Calculated properties

| Crystal | Symmetry | Case | Theory | Remark | Result | measured |
|---|---|---|---|---|---|---|
| molybdenum disulfide (MoS2) | F-43m | - | DFT (PBE) | - | theoretical density 4.80 g/cm3; decomposition energy ΔE_d (compound minus competing phases) 265 meV atom⁻¹; cohesive energy 4.77 eV per atom; density of states at the Fermi energy 0.70 per eV per atom | MoS2 (P63/mmc): cohesive energy 5.18 eV per atom; MoS2 (hexagonal, P63/mmc): density 5060 kg/m³, or 5.06 g/cm³ (298 K) |
| V2ClF5 | Imm2 | - | DFT (r2SCAN) | - | volume 14.2 Å³/atom | - |
| Fe9NbO16 | P3m1 | - | r2SCANh | - | largest atomic magnetic moment 3.91 μ_B; saturation magnetisation μ_0M_s 0.62 T; energy advantage of parallel spin alignment over the best alternative arrangement -186 meV per magnetic atom | - |
| CaAl2SiO6 | C2 | - | DFT (r2SCAN) | - | theoretical density 3.44 g/cm3; decomposition energy ΔE_d (compound minus competing phases) 20 meV atom⁻¹; cohesive energy 6.39 eV per atom | CaAl2SiO6 (Ca-Al-pyroxene, C2/c): density 3.438 g/cm³ (298 K) |
| Tl2MoF6 | I4/mmm | - | r2SCAN+U | the magnetic order is undecided | largest atomic magnetic moment 1.09 μ_B; saturation magnetisation μ_0M_s 0.14 T; energy advantage of parallel spin alignment over the best alternative arrangement 0.0 meV per magnetic atom | - |
| ordered Hf0.5Zr0.5Br2 | P-6m2 | gap: HSE06, wavelength: 589, thickness: 500 | r2SCAN+rVV10 with independent particles and HSE06's gap | - | high-frequency dielectric constant ε_∞ in the independent-particle approximation 8.81 | - |
| NiBO3 | R-3 | - | r2SCAN+U | - | theoretical density 4.68 g/cm3 | - |
| lutetium bromide (LuBr3) | R-3 | - | DFT (r2SCAN) | - | high-frequency dielectric constant ε_∞ (r2SCAN) 3.47 | - |
| silver copper sulfide (AgCuS) | Pbcm | - | r2SCANh | - | enthalpy of formation -0.22 eV per atom | - |
| calcium titanium silicate (CaTiSiO5) | C2/c | - | DFT (PBE) | - | enthalpy of formation -3.04 eV per atom | CaTiSiO5 (sphene): formation enthalpy -2603 kJ/mol (298.15 K) |
| ordered Cs0.25Rb0.75Cl | R-3m | - | evGW0 | - | computed band gap E_g 8.68 eV | - |
| MoSi2N4 | P63/mmc | - | r2SCAN+rVV10 | - | theoretical density 4.85 g/cm3; cohesive energy 6.14 eV per atom | - |
| parascandolaite (potassium magnesium fluoride) | - | - | DFT (r2SCAN) | - | high-frequency dielectric constant ε_∞ (r2SCAN) 2.04 | electronic permittivity 1.85 (single crystal, infrared reflectivity at room temperature) |
| Rb2Cd5Sn3 | I4/mmm | - | DFT (r2SCAN) | - | computed band gap E_g 0.00 eV | - |
| LaW2C2 | I4/mmm | - | DFT (r2SCAN) | - | magnetization M 0.00 μB per atom | - |
| Ta5Os4Ir7 | P-42m | - | DFT (PBE) | - | enthalpy of formation -0.45 eV per atom | - |
| NaFe4S4 | P1 | - | hybrid DFT (HSE06) | - | computed band gap E_g 0.87 eV | - |
| MnTiO4 | P-421m | element: H | r2SCAN+U | - | H insertion capacity 80 mAh/g; maximum strain on full H insertion 8.1 % | - |
| Rb3PbCr2O4 | P1 | - | r2SCAN+rVV10 | - | volume 22.8 Å³/atom | - |
| Sr2CaTeO6 | C2/m | - | DFT (r2SCAN) | - | volume 13.9 Å³/atom | Sr2CaTeO6 (P21/c): volume 13.91 Å³/atom (diffraction) |
| K2FeBeH6 | P-3m1 | nonmagnetic calculation | DFT (r2SCAN) | - | volume 11.2 Å³/atom | - |
| lutetium oxide (Lu2O3) | Pnma | - | hybrid DFT (HSE06) | - | enthalpy of formation -3.56 eV per atom | Lu2O3 (Ia-3): formation enthalpy -452.8 kcal/mol (298 K, combustion calorimetry) |
| Sr2Sb2O2S3 | P2/c | - | DFT (r2SCAN) | - | enthalpy of formation -1.71 eV per atom | - |
| LiMgInPb3 | C2 | - | DFT (r2SCAN) | - | magnetization M 0.00 μB per atom | - |